Calculated properties

formula; symmetry; case; method; remark; result; lab value
monoclinic ZrHfPb2O6; Cm, #8; -; the RPA on formation and cohesion (on r²SCAN's orbitals); -; RPA atomization energy per atom 6.02 eV per atom; -
tetragonal Mn4PrLaSi4; P4/mmm, #123; -; r2SCAN; 4f moments left out; "site magnetic moment (max.) 3.50 Bohr magnetons; spontaneous magnetization 0.00 T; unsigned degree of spin polarisation at E_F 0.00 %; lowest energy among non-FM spin configurations, referenced to FM -113 meV per magnetic atom"; -
orthorhombic InCuSe2; Pna21, #33; spin-paired calculation; r2SCAN; -; "shear modulus 23 GPa; Young modulus 61.4 GPa"; "InCuSe2 (I-42d): shear modulus = 21.81 GPa (polycrystal, 295 K, from pulse-echo speeds of sound); InCuSe2 (chalcopyrite, I-42d): Young's modulus = 68.8 GPa (ultrasound)"
tetragonal AlCd2AgTe4; I-42m, #121; -; HSE06; -; calculated E_gap 1.83 eV; -
Magnéli phase V5O9; P-1, #2; -; r²SCAN+rVV10; -; calculated E_gap 0.00 eV; band gap = 0.2 eV
orthorhombic Pd3Sr4Ge; Pmm2, #25; -; the RPA on formation and cohesion (on r²SCAN's orbitals); -; "RPA atomization energy per atom 3.18 eV per atom; E_f (RPA) -0.59 eV per atom"; -
tetragonal SnGa2Te; I-42d, #122; -; HSE06; -; calculated E_gap 0.60 eV; -
trigonal MgBaO2; P3121, #152; -; diffusion Monte Carlo on cohesion (with LDA's fixed nodes); -; E_coh (DMC) 5.12 eV per atom; -
tetragonal AlCu2BS4; I-4, #82; -; r2SCAN; -; "density ρ 3.77 g/cm³; decomposition energy ΔE_d (compound minus competing phases) 12 meV per atom; E_coh 4.37 eV per atom"; -
pyrochlore Ru2Bi2O7; -; -; r2SCAN; -; "shear modulus 87 GPa; Young modulus 226 GPa"; -
triclinic V2Si4O11; P-1, #2; -; r²SCAN+DMFT at 600 K, paramagnetic; -; "largest DMFT instantaneous on-site magnetic moment (z component) 2.14 Bohr magnetons; largest long-time local moment (z component, paramagnetic DMFT) 1.97 Bohr magnetons; DMFT band gap in the paramagnetic phase 1.96 eV"; -
orthorhombic GaSI; Pnnm, #58; -; G₀W₀@r²SCAN; -; calculated direct–fundamental quasiparticle gap difference (G₀W₀, electron–hole interaction neglected) 0.00 eV; -
tetragonal La4AsTe7; P-4m2, #115; -; r²SCAN+rVV10; -; ΔH_f -1.60 eV per atom; -
tetragonal BaLi2Te2; I4/mmm, #139; -; diffusion Monte Carlo on cohesion (with LDA's fixed nodes, against r²SCAN); -; change in cohesive energy on going from DFT to diffusion QMC 0.12 eV per atom; -
MgCaGeO4 olivine; -; -; r2SCAN; -; volume per atom 12.8 Å^3/atom; -
YSc2O4; Cmcm; (131) surface; r2SCAN; -; surface energy γ 1.29 J m-2; -
tetragonal Hf3Sr4O10; I4/mmm, #139; (001) face; r2SCAN; -; ionization energy 4.72 eV; -
orthorhombic TlNbTi2; Cmcm, #63; -; r2SCAN; -; volume per atom 18.3 Å^3/atom; -
PdSbTe; P213; -; r2SCAN; -; "ρλ figure of merit 20.5 10⁻¹⁶ Ω m²; ρ_0λ along the optimal transport axis 20.5 10⁻¹⁶ Ω m²; resistivity scaling figure of merit ρ_0 × λ (worst axis) 20.5 10⁻¹⁶ Ω m²; current spin polarization P (majority minus minority) 0.00 %"; -
chalcopyrite InLiSe2; I-42d, #122; -; GW (G₀W₀@HSE06); -; calculated E_gap 3.29 eV; InLiSe2 (Pna21): band gap = 2.8 eV (295 K, optical absorption)
cubic GaCo2Ge; Fm-3m, #225; -; r2SCAN; -; "shear modulus 56 GPa; Young modulus 152 GPa"; -
Fe5Ga2Si; Pmmn; -; r2SCAN; -; "shear modulus 38 GPa; Young modulus 105 GPa"; -
Cu6MoO8; R-3; -; r²SCAN+U+rVV10; -; "site magnetic moment (max.) 1.29 Bohr magnetons; spontaneous magnetization 0.00 T; lowest energy among non-FM spin configurations, referenced to FM -51 meV per magnetic atom"; -
TiN; -; -; the RPA on formation and cohesion (on r²SCAN's orbitals); -; RPA atomization energy per atom 6.45 eV per atom; cohesive energy = 6.63 eV per atom (cubic, atomization energy from thermochemical data at 298 K)
monoclinic Ga2Cu2Te3Se; C2, #5; -; HSE06; -; calculated direct band gap 1.27 eV; -
α-Nb2C; Pnma, #62; -; r2SCAN; -; "shear modulus 127 GPa; Young modulus 323 GPa"; -
NiAs-type ScTe; P63/mmc, #194; -; PBEsol; -; "shear modulus 37.6 GPa; Young modulus 96 GPa"; -
GdInO3; P63cm; (21-30) surface; r2SCAN; -; surface energy γ 1.12 J m-2; -
LaMgNi4; F-43m; (111) surface; r2SCAN; -; surface energy γ 1.50 J m-2; -
orthorhombic Ni7Ge4; Imm2, #44; -; PBEsol+DMFT at 600 K with a fixed double counting; -; magnetic-ion contribution to the states at the poorer edge of the DMFT gap (0 if there is no gap or a wide band sets it) 0.00 %; -
tetragonal NbTa4GeB2; I4/mcm, #140; -; r2SCAN; -; "shear modulus 165 GPa; Young modulus 405 GPa"; -
orthorhombic CoFeMn2P2; Pmc21, #26; -; r2SCAN; -; "density ρ 6.79 g/cm³; decomposition energy ΔE_d (compound minus competing phases) 12 meV per atom; E_coh 4.35 eV per atom; total DOS at the Fermi energy 0.44 per eV per atom"; -